GaAl4N5 (I4/m, tetragonal), +1.5% uniaxial strain along [001]
functional: WC
calculated E_gap: 3.18 eV

V6Mo (R-3)
functional: r2SCAN+rVV10
calculated E_gap: 0.00 eV

Th2As2Se (P-3m1, trigonal)
functional: M06-2X
calculated E_gap: 2.50 eV

CaMgAu2In2 (P-3m1)
functional: DFT-PBEsol
calculated E_gap: 0.00 eV

KLiSe (P4/nmm, tetragonal)
functional: DFT-PBEsol
calculated E_gap: 2.60 eV

rhombohedral LaGaO3 (R-3c)
functional: DFT-HSE06
calculated E_gap: 5.50 eV
experimental value: LaGaO3 (Pnma): band gap = 4.4 eV

BaTa2F6 (P-31m, trigonal)
functional: MS2
calculated E_gap: 0.45 eV

MgLaPd2Al (I-4m2)
functional: DFT-r2SCAN
calculated E_gap: 0.00 eV

SrCaPd2Ga2 (P-3m1, trigonal)
functional: WC
calculated E_gap: 0.00 eV

CdGaBiTe2Se2 (C2, monoclinic)
functional: DFT-HSE06
calculated E_gap: 0.00 eV

Mg2Cd3Se2Te3 (Imm2), at 2 GPa
functional: DFT-PBEsol
calculated E_gap: 1.13 eV

Mg2Al2Te4Se (P-3m1, trigonal), +1% uniaxial strain along [1-100], other dimensions held
functional: r2SCAN+D3(BJ)
calculated E_gap: 1.19 eV

MgBi2O6 (C2/m)
functional: HISS+SOC
calculated E_gap: 2.62 eV
experimental value: MgBi2O6 (P42/mnm): optical gap = 1.61 eV (diffuse reflectance)

CaPd2Zn2 (I4/mmm, tetragonal)
functional: HSE12s
calculated E_gap: 0.00 eV

MgCdTe2 (P-4m2), +3% biaxial strain in the (001) plane, other dimensions held
functional: r2SCAN+D3(BJ)
calculated E_gap: 1.81 eV

In2S2Se (Cc, monoclinic)
functional: DFT-HSE06
calculated E_gap: 2.11 eV

CsNaCdTe2 (I-4m2, tetragonal)
functional: DFT-r2SCAN
calculated E_gap: 1.67 eV

H3F2 (P1), at 6 GPa
functional: vdW-DF-cx
calculated E_gap: 8.92 eV

CdHg3O4 (Pm, monoclinic), +2% biaxial strain in the (010) plane
functional: rVV10
calculated E_gap: 0.34 eV

ZrPtSe2Te2 (Pm, monoclinic)
functional: HSE06+D3(BJ)
calculated E_gap: 0.00 eV

L12 CrPd3 (Pm-3m, cubic)
functional: DFT-HSE06
calculated E_gap: 0.00 eV

In2Ga2S3Se (Cm, monoclinic)
functional: r2SCAN+D3(BJ)
calculated E_gap: 1.41 eV

Cs3Ag3As2 (R-3m, rhombohedral)
functional: DFT-HSE06
calculated E_gap: 2.01 eV

δ-TaNO, -1.5% biaxial strain in the (001) plane
functional: BEEF-vdW
calculated E_gap: 1.78 eV
experimental value: unstrained TaNO (P21/c): band gap = 2.5 eV (approximate value)